DFT results

Task: estimate the DFT-PBEsol result for Hg<sub>2</sub>SSe in Pmn2<sub>1</sub>.
Answer: atomic volume 27.2 Å3/atom

Q: What does EAM (force field) give for TaW2Mo2 in I4/mmm?
A: The atomic volume is 16.2 Å3/atom.

Q: What does DFT-PBEsol give for ThSbTe in P4/nmm?
A: The atomic volume is 28.9 Å3/atom.

Q: What does DFT-PBEsol give for LuScNi<sub>2</sub>Sb<sub>2</sub> in R3m?
A: The atomic volume is 19.0 Å3/atom.

Q: What does DFT (LDA) give for Ba<sub>2</sub>TiSnO<sub>6</sub> in Fm-3m?
A: The atomic volume is 12.9 Å3/atom.

Q: What does PET-OMAD-S (machine-learned potential) give for trigonal Te in P3121?
A: The atomic volume is 31.8 Å3/atom.
When it is measured, the volume is 34.00 Å³/atom (diffraction).

Task: estimate the DFT-PBE result for Ba<sub>2</sub>Ca<sub>2</sub>TiRuO<sub>8</sub> in Amm2.
Answer: atomic volume 14.2 Å3/atom

Task: estimate the DFT-PBE result for TiVC<sub>2</sub> in R-3m.
Answer: atomic volume 9.6 Å3/atom

Q: What does r2SCAN+D3(BJ)-ATM give for ZnSiN<sub>2</sub> in P3m1?
A: The atomic volume is 10.4 Å3/atom.

Q: What does DFT-PBE give for HgZnSeS in R3m?
A: The atomic volume is 25.2 Å3/atom.

Task: estimate the DFT-PBEsol result for Fe3Co4Ni in Amm2.
Answer: atomic volume 10.7 Å3/atom

Task: estimate the DFT-PBEsol result for CSi7 in R3m.
Answer: atomic volume 17.5 Å3/atom

Q: What does SevenNet-0 (machine-learned potential) give for Heusler VMn<sub>2</sub>Al?
A: The atomic volume is 12.3 Å3/atom.

Q: What does DFT (r2SCAN) give for BaSrHf2O6 in P4/mmm?
A: The atomic volume is 14.1 Å3/atom.

Q: What does PET-OMat-S (machine-learned potential) give for SnSi<sub>5</sub>GeC<sub>5</sub> in Cm?
A: The atomic volume is 12.9 Å3/atom.

Q: What does MACE-MPA-0 (machine-learned potential) give for Cs<sub>4</sub>Te<sub>5</sub>Se in Cm (remark: doubtful: it relaxed to a cell whose proportions differ from the given one's by over 8%)?
A: The atomic volume is 48.6 Å3/atom.

Task: estimate the DFT-PBE result for SnPbSi<sub>3</sub>CGe<sub>4</sub> in Cm.
Answer: atomic volume 22.3 Å3/atom

Q: What does MACE-MPA-0 (machine-learned potential) give for Li<sub>2</sub>CrO<sub>3</sub> in C2/c?
A: The atomic volume is 10.5 Å3/atom.

Q: What does MACE-MPA-0 (machine-learned potential) give for SnGeSb<sub>2</sub>Te<sub>2</sub>Se<sub>3</sub> in Cm?
A: The atomic volume is 30.6 Å3/atom.

Task: estimate the PW91 result for Ti3SiO8 in C222.
Answer: atomic volume 11.0 Å3/atom

Task: estimate the PET-MAD-S 1.6 (machine-learned potential) result for Ti<sub>3</sub>AlN<sub>4</sub> in P-43m.
Answer: atomic volume 11.7 Å3/atom

Q: What does r2SCAN+rVV10 give for Cs<sub>2</sub>SiF<sub>6</sub> in Fm-3m?
A: The atomic volume is 18.7 Å3/atom.
In the lab, Cs2SiF6 (Fm-3m) shows a volume of 19.52 Å³/atom (diffraction).

Task: estimate the PET-MAD-S 1.6 (machine-learned potential) result for CdZn<sub>4</sub>S<sub>5</sub> in R3m.
Answer: atomic volume 20.7 Å3/atom

Task: estimate the DFT-PBE result for Mg<sub>2</sub>ZnSTe<sub>2</sub> in P3m1.
Answer: atomic volume 29.2 Å3/atom

Q: What does MACE-MPA-0+D3(BJ) (machine-learned potential) give for MgCdZn<sub>2</sub>Si<sub>2</sub>O<sub>8</sub> in C2 (remark: doubtful: it relaxed to a cell whose proportions differ from the given one's by over 8%)?
A: The atomic volume is 11.8 Å3/atom.

Q: What does DFT (r2SCAN) give for CaC2-type BaO<sub>2</sub>?
A: The atomic volume is 16.6 Å3/atom.
When BaO2 (I4/mmm) is measured, the volume is 16.33 Å³/atom (diffraction).

Q: What does Stillinger-Weber (force field) give for CdHg<sub>5</sub>S<sub>6</sub> in P31m?
A: The atomic volume is 25.1 Å3/atom.

Task: estimate the rev-vdW-DF2 result for VSe<sub>2</sub> in P-3m1.
Answer: atomic volume 19.5 Å3/atom

Q: What does DFT (r2SCAN) give for TiMoN in I4<sub>1</sub>md?
A: The atomic volume is 12.0 Å3/atom.

Q: What does DFT-PBE give for GeC<sub>5</sub>Si<sub>2</sub> in Cm?
A: The atomic volume is 9.6 Å3/atom.

Q: What does DFT (r2SCAN) give for BSbO<sub>4</sub> in I-4?
A: The atomic volume is 13.1 Å3/atom.

Task: estimate the DFT-PBEsol result for Si<sub>2</sub>GeSn in R3m.
Answer: atomic volume 24.0 Å3/atom